- TeO₂ (space group I4₁/a): HSE calculated VBM–CBM gap 3.50 eV [observed: TeO2 (P43212): band gap = 3.69 eV (powder, 295 K, diffuse reflectance)]
- Ga₄NbZr (001) (space group C2/m), sites: 2: RPA, on RPBE's structures ΔE_ads of CO at the RPA level -1.22 eV